Simulation summary

[r²SCAN] tetragonal Ru2ZrN (space group No. 129) (remark: doubtful): V/N = 13.2 Å³ per atom
[r²SCAN] monoclinic Zn4Cd2S2TeSe3 (space group No. 8), -1% uniaxial strain along [001]: V/N = 24.4 Å³ per atom
[PBE+U] orthorhombic AlMnTl2F7 (space group No. 74): V/N = 15.9 Å³ per atom
[N12] hexagonal NiTiGe (space group No. 189), at 5 GPa: V/N = 13.1 Å³ per atom
[HSE06+D3] triclinic As2S3 (space group No. 2), +1% biaxial strain in the (001) plane: V/N = 26.1 Å³ per atom; vs lab value: unstrained As2S3 (P-1): volume = 24.42 Å³/atom (diffraction)
[PET-OMat-S (machine-learned potential)] AlSb2GaN4 (space group I-4): V/N = 14.8 Å³ per atom
[r²SCAN] orthorhombic V3C (space group No. 63): V/N = 10.8 Å³ per atom
[SevenNet-0 (machine-learned potential)] AuRh7 (space group Fm-3m): V/N = 14.7 Å³ per atom